At the HSE06+D3 level, β-O (at 1.5 GPa) (remark: doubtful: the pseudopotential, basis or grid may have caused an error) shows a volume of 15.8 Å³ per atom.
At the PET-OMat-S (machine-learned potential) level, Cu₂InGaTe₄ in Fmm2 shows a volume of 29.6 Å³ per atom.
According to r²SCAN, Au₂InPd₇Sn₂ in Cm (at 5 GPa) has a volume of 16.2 Å³ per atom.
According to r²SCAN, MgHg₃S₄ in R3m (uniaxial strain ε = +2% along [11̄00]) has a volume of 25.4 Å³ per atom.
According to r2SCAN+rVV10, C6Cl4O2 in P21/c (+1.5% biaxial strain in the (001) plane) has a volume of 16.5 Å³ per atom. In the lab, unstrained C6Cl4O2 (P21/c) shows a volume of 16.71 Å³/atom (123 K, diffraction).
According to HSE06, LiVPtZn in F4̄3m has a volume of 13.3 Å³ per atom.
At the PET-MAD-S 1.6 (machine-learned potential) level, LiCuZnHfS₄ in P222 (uniaxial strain ε = -2% along [010]) shows a volume of 20.3 Å³ per atom.
At the PBEsol level, AlBiTe in Pnma shows a volume of 30.4 Å³ per atom.
According to OFR2, ErPt₃ in Pm3̄m has a volume of 16.7 Å³ per atom. In experiments on ErPt3 (Pm-3m), the volume is 16.63 Å³/atom (diffraction).
At the PBEsol level, PtAl₃ in P6₃/mmc shows a volume of 15.8 Å³ per atom.
According to HSE06, YAB (YAl₃B₄O₁₂) has a volume of 9.0 Å³ per atom. When it is measured, the volume is 9.03 Å³/atom (diffraction).
According to MACE-MPA-0 (machine-learned potential), beta-CuCNS in R3m (+1.6% uniaxial strain along [11-20]) has a volume of 18.0 Å³ per atom. Measurements on unstrained CuCNS (Pbca) find a volume of 16.53 Å³/atom (diffraction).
At the PBEsol level, Y₃PBi₂ in P3̄m1 shows a volume of 27.2 Å³ per atom.
According to r²SCAN, MgCd2Sc6In3 in C2/m has a volume of 22.2 Å³ per atom.
According to SevenNet-l3i5 (machine-learned potential), HfZrSn₂As₂ in Ima2 has a volume of 21.0 Å³ per atom.
At the PBEsol level, Ge6Si5C5 in Cm shows a volume of 14.5 Å³ per atom.
According to PBEsol, HfWO5 in C2/m (+1% uniaxial strain along [001]) has a volume of 14.1 Å³ per atom.
At the HISS level, ScRh₄Al₃ in R3̄m shows a volume of 13.8 Å³ per atom.
At the r²SCAN level, LaLuP₂ in P4/mmm shows a volume of 24.7 Å³ per atom.
At the r2SCAN0 level, ZnPo in P63mc (+1% biaxial strain in the (0001) plane) shows a volume of 31.7 Å³ per atom. As measured, unstrained ZnPo (F-43m) has a volume of 31.39 Å³/atom (diffraction).
At the LAK level, Pb₄ZnS₅ in I4 (remark: doubtful: the cell isn't fully relaxed) shows a volume of 26.6 Å³ per atom.
According to PBEsol, Nb₂W₅ in R3̄m has a volume of 16.1 Å³ per atom.
At the r²SCAN level, SnGe7 in P-4m2 shows a volume of 24.3 Å³ per atom.
According to PBEsol, In₂Al₅P₆As in R3m has a volume of 22.1 Å³ per atom.
According to r2SCAN+D3(BJ), LiAgGa₂Se₄ in I4̄ has a volume of 23.6 Å³ per atom.
According to HSE06+D3(BJ), Ti₂S₃Te in P3m1 (at 6 GPa) has a volume of 17.7 Å³ per atom.
According to r2SCAN+D3(BJ), C₁₈H₁₀F₂N₂S₄ in P1̄ has a volume of 11.1 Å³ per atom.
According to LDA, L10 CoPt in P4/mmm (ε_biax = -0.75% in the (001) plane) has a volume of 12.5 Å³ per atom. In experiments on unstrained CoPt (P4/mmm), the volume is 13.34 Å³/atom (diffraction).
According to PBEsol, Sc₃In₃SnSe₈ in R3̄m has a volume of 25.5 Å³ per atom.
According to r²SCAN, AgAu3Sn in C2/c has a volume of 18.7 Å³ per atom.
At the MS-B86bl level, Ta₇Ru in Im3̄m shows a volume of 17.1 Å³ per atom.
According to MACE-MPA-0 (machine-learned potential), LaIrAs in I4₁md (uniaxial strain ε = -1.5% along [100]) has a volume of 22.2 Å³ per atom.